Calculations on Mg4IrPdSi2 (P-6m2) with r²SCAN yield a V/N of 17 Å³/atom.
Calculations on Cu$_3$NbTe$_2$S$_2$ (Cmm2) with r²SCAN yield a V/N of 23 Å³/atom.
With r²SCAN+U, we obtain for CaMn2F6 (P42/mnm) a V/N of 14 Å³/atom.
With r²SCAN, we obtain for AgTaS$_3$ (Cmcm) a V/N of 19 Å³/atom. When it is measured, the volume is 18.39 Å³/atom (diffraction).